PBEsol+D3(BJ) run on ZnGa2S4 in P-3m1, at 2 GPa finished: calculated smallest direct gap = 0.711 eV
DFT-PBEsol run on tetragonal scheelite BiVO4, +0.8% biaxial strain in the (001) plane finished: calculated smallest direct gap = 2.170 eV
hybrid DFT (HSE06) run on HfSSe in P63mc, +1.5% uniaxial strain along [1-100], other dimensions held finished: calculated smallest direct gap = 2.348 eV
HISS run on zinc-blende ZnS in F-43m finished: calculated smallest direct gap = 3.930 eV, energy relative to the P3m1 structure = -1.97 meV/atom; vs lab value: band gap = 3.7 eV (295 K, optical transmission)